Sn4S7Se (R3m) by DFT (PBEsol) → volume 23.5 A^3/atom
delta3-molybdenum mononitride, -2.4% (0001) biaxial strain by DFT (PBE) → volume 9.8 A^3/atom [measured: unstrained MoN (P63mc): volume 10.01 Å³/atom (diffraction)]
ordered MnGa$_{0.5}$Al$_{0.5}$ (Pmmm) by DFT (PBE) → formation energy per atom -0.21 eV/atom
Li$_2$GeMoO$_6$ (R-3) by hybrid DFT (HSE06) → calculated E$_g$ 3.65 eV
ZrTi2 (P6/mmm), +1% biaxial strain in the (0001) plane by SevenNet-0 (machine-learned potential) → volume 19.5 A^3/atom
AgHg (Pm-3m) by DFT (PBEsol) → volume 18.8 A^3/atom
ordered CsCl$_{0.5}$Br$_{0.5}$ (C2/m), +1.6% (001) biaxial strain, out-of-plane dimension fixed by PET-OMat-S (machine-learned potential) → strain energy per atom 1.958 meV/atom, avg. in-plane stress (+ = tension) 0.386 GPa
ordered Si$_{0.5}$Ge$_{0.5}$ (P3m1), -0.5% strain applied along the [1-100] axis by RPBE → calculated smallest direct gap 0.638 eV
Y$_2$HfGeO$_7$ (Cm), at 5 GPa by DFT (LDA) → calculated smallest direct gap 2.433 eV
SrSnMoO$_6$ (P312) by DFT (PBEsol) → formation energy per atom -2.20 eV/atom
In2S3 (R-3c), +3% biaxial strain in the (11-20) plane by DFT (PBEsol) → strain energy per atom 11.92 meV/atom, avg. in-plane stress (+ = tension) 2.977 GPa
silver tantalate (Pm-3m), +3% (001) biaxial strain by DFT (PBEsol) → mass per unit volume 8.610 g/cc, avg. NN distance r$_{NN}$ 2.162 Å, shortest O–neighbor distance in the first coordination shell 1.955 Å, maximum distance from O to its first-shell neighbors 2.038 Å, strain perpendicular to the (001) plane -1.211 % [measured: unstrained AgTaO3 (perovskite type): density 9.244 g/cm³ (X-ray cell volume)]
W2Mo2BP (P21), +1% uniaxial strain along [100] by DFT (r2SCAN) → DOS within ~0.4 eV of E$_F$ 0.497 states/eV per atom, strain energy per atom 1.596 meV/atom, uniaxial stress σ (positive in tension) 3.610 GPa
Fe2IrNi5 (I4/mmm), at 4 GPa by DFT (PBE) → volume 11.5 A^3/atom
PbTiO$_2$S (P4mm) by DFT (PBEsol) → formation energy per atom -1.89 eV/atom
CSnO$_4$ (P2$_1$) by DFT (r2SCAN) → calculated smallest direct gap 2.344 eV